{"compound": "Cu3PS2Se2", "space_group": "C2", "system": "sheared by +6.75% between the [100] and [010] axes", "method": "DFT (PBEsol)", "remark": "without LO-TO splitting", "highest Γ-point phonon frequency [cm⁻¹]": 441}
{"compound": "Ga3B2N5", "space_group": "I-4m2", "method": "PET-OMat-S (machine-learned potential)", "remark": "without LO-TO splitting", "highest Γ-point phonon frequency [cm⁻¹]": 1002}
{"compound": "CoNi3Si8", "space_group": "C2/m", "system": "sheared by +1.2% between the [010] and [100] axes", "method": "DFT (PBE)", "average nearest-neighbor distance ⟨d_NN⟩ [angstrom]": 2.323, "shortest Ni nearest-neighbour distance [angstrom]": 2.326, "distance from Ni to its farthest first-shell neighbor [angstrom]": 2.367}
{"compound": "CaHgFe4O8", "space_group": "R3m", "method": "DFT (PBE)", "theoretical density [g/cm³]": 5.862, "average nearest-neighbor distance ⟨d_NN⟩ [angstrom]": 1.989, "lattice constant a [angstrom]": 6.007, "unit-cell edge length c [angstrom]": 16.10, "average nearest-neighbor distance at the 4-coordinate Hg site [angstrom]": 2.211}
{"compound": "CrBr3 (chromium tribromide)", "space_group": "R-3", "method": "rev-vdW-DF2", "atomic volume [Å³/atom]": 26.3, "measured": "volume 25.74 Å³/atom (diffraction)"}
{"compound": "ordered AlP0.25As0.5Sb0.25", "space_group": "Cm", "method": "GFN1-xTB (tight binding)", "remark": "without LO-TO splitting", "highest Γ-point phonon frequency [cm⁻¹]": 424}
{"compound": "RuNb3O8", "space_group": "Immm", "system": "at the lattice parameters of HfNb3O8", "method": "DFT (PBE)", "DOS near E_F (about ±0.4 eV) [states/eV per atom]": 0.350}
{"compound": "NbTe2", "system": "sheet", "method": "r2SCAN+rVV10", "DOS near E_F (about ±0.2 eV) [states/eV per atom]": 0.978, "average in-plane Young's modulus Y_2D [N/m]": 64.39}
{"compound": "PtNiGe2", "space_group": "Pmn2_1", "system": "under biaxial strain of -0.5% in the (001) plane", "method": "r2SCAN meta-GGA", "distance from Ge to its farthest first-shell neighbor [angstrom]": 2.609, "strain component in the direction normal to (001) [%]": 0.624}
{"compound": "TiCr3S6", "space_group": "R3", "method": "rev-vdW-DF2+U", "remark": "doubtful", "net magnetization [μ_B/atom]": 0.20}
{"compound": "AlB2N3", "space_group": "P3m1", "method": "PBE+D3(BJ)", "lattice constant a [angstrom]": 2.612, "unit-cell edge length c [angstrom]": 17.80, "theoretical density [g/cm³]": 2.861, "average nearest-neighbor distance ⟨d_NN⟩ [angstrom]": 1.620}
{"compound": "Ca2SiO4", "space_group": "P63mc", "method": "r2SCAN meta-GGA", "formation energy [eV atom⁻¹]": -3.12, "measured": "Ca2SiO4 (β (larnite), P21/c): formation enthalpy -2255 kJ/mol (298.15 K)"}
{"compound": "Ti2SiTe6", "space_group": "C2/m", "system": "under biaxial strain of -2% in the (001) plane", "method": "PBE+D3(BJ)", "distance from Ti to its farthest first-shell neighbor [angstrom]": 2.772, "strain component in the direction normal to (001) [%]": 1.628}
{"compound": "InBSb2", "space_group": "R3m", "method": "DFT (PBE)", "formation energy [eV atom⁻¹]": 0.43}
{"compound": "cubic potassium bismuthide", "method": "r2SCAN meta-GGA", "formation energy [eV atom⁻¹]": -0.50, "measured": "K3Bi (P63/mmc): formation enthalpy -226.4 kJ/mol"}
{"compound": "Cd5ZnS3Se3", "space_group": "P3m1", "system": "under biaxial strain of -1% in the (0001) plane", "method": "r2SCAN meta-GGA", "strain component in the direction normal to (0001) [%]": 0.860}
{"compound": "PbSi2C2Sn", "space_group": "P3m1", "system": "under biaxial strain of +1.5% in the (0001) plane", "method": "DFT-LDA", "DOS near E_F (about ±0.2 eV) [states/eV per atom]": 0.306}
{"compound": "ordered TiSi0.5Ge0.5", "space_group": "C2/m", "system": "sheared by +5.4% between the [001] and [010] axes", "method": "r2SCAN meta-GGA", "remark": "doubtful", "average electron speed at the Fermi level [10⁵ m/s]": 3.719}
{"compound": "NbMoCo6", "space_group": "P-6m2", "system": "under uniaxial strain of -3.6% in the [11-20] direction", "method": "BLYP", "DOS near E_F (about ±0.2 eV) [states/eV per atom]": 0.904, "spin polarization near the Fermi level [%]": 8.64, "maximum atom-resolved spin moment [μ_B]": 0.371}
{"compound": "MnB4", "space_group": "Immm", "system": "spins alternating (001) planes", "method": "DFT (PBE)", "remark": "doubtful", "DOS near E_F (about ±0.4 eV) [states/eV per atom]": 0.155}
{"compound": "Mg4CdO5", "space_group": "Immm", "system": "at 4 GPa", "method": "DFT (PBEsol)", "average electron effective mass [m_e]": 0.33}
{"compound": "Co2PtNi2", "space_group": "R3m", "method": "LDA (VWN)", "theoretical band-gap energy [eV]": 0.00}
{"compound": "NiSi2 (nickel disilicide)", "space_group": "P4/mmm", "method": "PET-OMat-S (machine-learned potential)", "lowest optical phonon frequency at Γ (imaginary shown as negative) [cm⁻¹]": 169.8}
{"compound": "SbTaC2", "space_group": "P3m1", "method": "DFT-LDA", "DOS near E_F (about ±0.4 eV) [states/eV per atom]": 0.258}